DFT results

According to EAM (force field), FePtCo14 (space group Amm2) (remark: without LO-TO splitting) has an ω_max(Γ) of 311 cm⁻¹.
At the PET-OMat-S (machine-learned potential) level, rhombohedral LiFeF₆ (space group No. 148) (remark: without LO-TO splitting) shows an ω_max(Γ) of 655 cm⁻¹.
According to rev-vdW-DF2, RhSeBr (space group P3m1) (remark: without LO-TO splitting) has an ω_max(Γ) of 278 cm⁻¹.
According to PET-OMat-S+D3(BJ) (machine-learned potential), triclinic C₈H₆F₃NO (space group No. 2) (at a pressure of 3 GPa) (remark: without LO-TO splitting) has an ω_max(Γ) of 3332 cm⁻¹.
At the SevenNet-l3i5 (machine-learned potential) level, rhombohedral Pd₃Se₂ (space group No. 155) (remark: without LO-TO splitting) shows an ω_max(Γ) of 153 cm⁻¹.
According to HSE06, La2AgAuSn4 (space group Amm2) (remark: without LO-TO splitting) has an ω_max(Γ) of 165 cm⁻¹.
At the PET-OMat-S (machine-learned potential) level, trigonal SrCa₂Te₃ (space group No. 164) (remark: without LO-TO splitting) shows an ω_max(Γ) of 208 cm⁻¹.
According to vdW-DF-C09, tetragonal Ba₃In₂Se₆ (space group No. 139) (remark: without LO-TO splitting) has an ω_max(Γ) of 249 cm⁻¹.
At the PBEsol level, tetragonal NaAlSi (space group No. 129) (-2% equibiaxial strain in (001)) (remark: without LO-TO splitting) shows an ω_max(Γ) of 413 cm⁻¹.
According to MACE-MPA-0 (machine-learned potential), rhombohedral RuPt₂AgAu₄ (space group No. 166) (remark: without LO-TO splitting) has an ω_max(Γ) of 146 cm⁻¹.
At the SevenNet-0 (machine-learned potential) level, monoclinic MnAu₃Cu (space group No. 15) (remark: doubtful: it relaxed to a cell whose proportions differ from the given one's by over 8%; without LO-TO splitting) shows an ω_max(Γ) of 180 cm⁻¹.
According to r2SCAN, TiHfCN (space group P4/mmm) (remark: doubtful: two programs disagree under PBEsol; without LO-TO splitting) has an ω_max(Γ) of 634 cm⁻¹.
According to PBEsol, hexagonal beta-CuCNS (remark: without LO-TO splitting) has an ω_max(Γ) of 2197 cm⁻¹. In experiments on CuCNS (3-layer polytype, R3m), the highest zone-centre phonon is 2173 cm⁻¹ (powder, Raman).
At the SevenNet-0+D3(BJ) (machine-learned potential) level, trigonal Ac₂SiBr₂ (space group No. 164) (remark: without LO-TO splitting) shows an ω_max(Γ) of 240 cm⁻¹.
According to PET-OMat-S (machine-learned potential), monoclinic MnNi₁₀ (space group No. 12) (remark: without LO-TO splitting) has an ω_max(Γ) of 276 cm⁻¹.
According to PET-OMat-S (machine-learned potential), hexagonal YRu₃Ni₂ (space group No. 191) (remark: without LO-TO splitting) has an ω_max(Γ) of 289 cm⁻¹.
According to SevenNet-l3i5 (machine-learned potential), cubic UTi₂ (space group No. 227) (remark: without LO-TO splitting) has an ω_max(Γ) of 188 cm⁻¹.
At the PET-OMat-S (machine-learned potential) level, hexagonal SrCoNi₄ (space group No. 187) (remark: without LO-TO splitting) shows an ω_max(Γ) of 266 cm⁻¹.
According to PET-MAD-S 1.6 (machine-learned potential), monoclinic PdAuCu₃ (space group No. 15) (remark: without LO-TO splitting) has an ω_max(Γ) of 226 cm⁻¹.
At the PET-OMat-S (machine-learned potential) level, rhombohedral MnPb₃S₂Te₂ (space group No. 166) (remark: without LO-TO splitting) shows an ω_max(Γ) of 225 cm⁻¹.
According to HSE06, tetragonal Hg₂Cd₅S₇ (space group No. 119) (remark: without LO-TO splitting) has an ω_max(Γ) of 294 cm⁻¹.
At the SevenNet-0 (machine-learned potential) level, cubic TaPd (space group No. 221) (remark: without LO-TO splitting) shows an ω_max(Γ) of 92 cm⁻¹.
According to PBEsol, CaGa2Te4 (space group P-42m) (remark: without LO-TO splitting) has an ω_max(Γ) of 231 cm⁻¹.
According to HSE06, tetragonal NbAu (space group No. 123) (remark: without LO-TO splitting) has an ω_max(Γ) of 178 cm⁻¹.
According to PET-OMAD-S (machine-learned potential), trigonal Hf₃ScP₄ (space group No. 156) (remark: without LO-TO splitting) has an ω_max(Γ) of 384 cm⁻¹.
According to HSE06, tetragonal Nb₃Mo₃Ni₂ (space group No. 99) (remark: without LO-TO splitting) has an ω_max(Γ) of 260 cm⁻¹.
At the PET-MAD-S 1.6 (machine-learned potential) level, SnPTe3 (space group P21/m) (remark: without LO-TO splitting) shows an ω_max(Γ) of 300 cm⁻¹.
According to PET-OMAD-S (machine-learned potential), MgZnGaAl2 (space group I4mm) (remark: without LO-TO splitting) has an ω_max(Γ) of 309 cm⁻¹.
At the PBEsol level, tetragonal Hf₂FeAl (space group No. 123) (remark: without LO-TO splitting) shows an ω_max(Γ) of 278 cm⁻¹.
At the PET-OMat-S (machine-learned potential) level, orthorhombic CoNi₄Au₃ (space group No. 65) (remark: without LO-TO splitting) shows an ω_max(Γ) of 233 cm⁻¹.
At the SevenNet-l3i5 (machine-learned potential) level, rhombohedral BaPbSn₂O₆ (space group No. 155) (remark: without LO-TO splitting) shows an ω_max(Γ) of 684 cm⁻¹.
At the PBEsol level, trigonal ordered In₀.₂₅Ga₀.₇₅P₀.₇₅Sb₀.₂₅ (space group No. 156) (remark: without LO-TO splitting) shows an ω_max(Γ) of 361 cm⁻¹.